When MoWO5 [No. 15] is calculated with GGA-PBEsol, the formation energy is -2.00 eV per atom.

When Ca3Ga2O6 [No. 139] is calculated with r²SCAN, the electron effective mass is 0.40 electron masses.

We ran PET-MAD-S 1.6 (machine-learned potential) on LaZnGa [No. 186] and found that its bulk modulus is 59 GPa.

When ZrNbFe2Ir2Ga2 [No. 115] is calculated with MACE-MPA-0 (machine-learned potential), the shear modulus (Hill average) is 53.24 GPa, the Young's modulus (Hill average) is 145.5 GPa, the elastic constant C11 is 288.9 GPa, the elastic constant C12 is 99.10 GPa, the elastic constant C13 is 169.3 GPa and the elastic constant C33 is 192.2 GPa.

We ran SevenNet-0 (machine-learned potential) on TaCoGe2 [No. 129] and found that its elastic constant C44 is 71.30 GPa, its Poisson's ratio (Hill average) is 0.371, its longitudinal speed of sound in a polycrystal is 4.918 km/s, its transverse speed of sound in a polycrystal is 2.230 km/s and its elastic Debye temperature is 304.4 K.

We ran r²SCAN on YCo3B2 [P6/mmm] and found that its volume is 10.7 Å³ per atom. When it is measured, the volume is 11.18 Å³/atom (diffraction).

We ran GGA-PBEsol on V3Te4 [No. 12] (+4.5% shear strain between [100] and [010]) and found that its theoretical band gap is 0.00 eV.

We ran TASK on NiZrGeAs [No. 129] (remark: doubtful: the run may have ended in a false, metastable or unconverged electronic or spin state) and found that its density of states within about 0.2 eV of the Fermi level is 0.598 states/eV per atom, its spin polarisation near the Fermi level is -48.64 % and its largest spin moment on one atom is 0.243 μB.